1. monoclinic strontium aluminate, -1% (100) biaxial strain: TASK computed smallest direct gap 7.000 eV [experimental value: unstrained SrAl2O4 (P21): optical gap 6.5 eV (onset of fundamental absorption in VUV spectra)]